First-principles data

## AlInO₃ (Pm-3m, cubic)
revPBE results
mean atomic volume: 10.5 Å³ per atom

## ε-tantalum(III) nitride (P-62m, hexagonal), (0001) in-plane biaxial strain of -1%
LDA results
mean atomic volume: 10.8 Å³ per atom
measured: unstrained TaN (P-62m): volume = 11.34 Å³/atom (diffraction)

## CuZr (Cmcm)
GGA-PBE results
mean atomic volume: 17.6 Å³ per atom

## dicesium selenide (P6₃/mmc, hexagonal)
rVV10 results
mean atomic volume: 40.9 Å³ per atom

## LiReSbBi (I4/mmm, tetragonal)
GGA-PBEsol results
mean atomic volume: 21.3 Å³ per atom

## ordered Ba₀.₅Sr₀.₅ZrO₃ (Amm2, orthorhombic), (001) in-plane biaxial strain of +0.5%
SevenNet-0 (machine-learned potential) results
mean atomic volume: 15.2 Å³ per atom

## HfGe₃Si₂N₈ (Pm, monoclinic)
PET-MAD-S 1.6 (machine-learned potential) results
mean atomic volume: 12.3 Å³ per atom

## ordered Mg₀.₅Cd₀.₂₅Zn₀.₂₅O (P3m1, trigonal), at 1.5 GPa
PBE+U results
mean atomic volume: 13.2 Å³ per atom

## TiSiC₂ (P6₃mc, hexagonal)
GGA-PBEsol results
mean atomic volume: 11.5 Å³ per atom

## SbBAs₂ (P-3m1, trigonal)
rev-vdW-DF2 results
mean atomic volume: 19.6 Å³ per atom

## Gd₂SiWO₈ (I-4, tetragonal), at 4 GPa
SevenNet-0+D3(BJ) (machine-learned potential) results
mean atomic volume: 11.8 Å³ per atom

## Al₂NiCo (P2₁, monoclinic), -1% [100] uniaxial strain
EAM (force field) results
mean atomic volume: 11.7 Å³ per atom

## ordered Sn₀.₂₅Ge₀.₇₅ (P-6m2, hexagonal)
GGA-PBE results
mean atomic volume: 26.9 Å³ per atom

## I2O5 (P21/c), +3% biaxial strain in the (010) plane
r²SCAN results
mean atomic volume: 16.3 Å³ per atom

## Sn₃Sb₄ (P6₃/m, hexagonal)
MACE-MPA-0 (machine-learned potential) results
mean atomic volume: 29.3 Å³ per atom

## cubic calcium difluoride, (001) in-plane biaxial strain of -3%
PBE+D3(BJ) results
mean atomic volume: 13.0 Å³ per atom
measured: unstrained CaF2 (Fm-3m): volume = 13.59 Å³/atom (diffraction)